{"formula": "Na₂ZnGe₂S₆", "sg": "#9", "case": "geometry: r2SCAN", "xc": "G₀W₀@r²SCAN", "theoretical smallest direct band-gap energy Eg,dir [eV]": 4.20, "experiment": "band gap = 3.25 eV"}
{"formula": "K2Mn(SO4)2·2H2O", "sg": "P-1", "case": "on the r2SCAN+U structure", "xc": "PBEsol-1/2", "theoretical smallest direct band-gap energy Eg,dir [eV]": 3.53}
{"formula": "KCu3S2", "sg": "C2/m", "xc": "r²SCAN0", "theoretical smallest direct band-gap energy Eg,dir [eV]": 2.53, "experiment": "band gap = 1.46 eV (powder, UV-vis absorption)"}
{"formula": "Sr2Si5N8", "sg": "Pmn21", "xc": "HSEsol", "theoretical smallest direct band-gap energy Eg,dir [eV]": 4.49, "experiment": "optical gap = 4.4 eV (approximate, reflection spectrum)"}
{"formula": "Pb4Ga4GeS12", "sg": "P-421c", "case": "on the r2SCAN structure", "xc": "PBE0", "theoretical smallest direct band-gap energy Eg,dir [eV]": 3.89, "experiment": "band gap = 2.35 eV (optical spectrum)"}
{"formula": "Na₂B₈O₁₃", "sg": "#14", "xc": "PBE0", "theoretical smallest direct band-gap energy Eg,dir [eV]": 7.97}
{"formula": "Fe4O5", "sg": "Cmcm", "xc": "r²SCAN+U", "theoretical smallest direct band-gap energy Eg,dir [eV]": 0.96}
{"formula": "KSbSe2", "sg": "P-1", "xc": "r²SCAN+rVV10, corrected for spin-orbit coupling", "theoretical smallest direct band-gap energy Eg,dir [eV]": 1.68}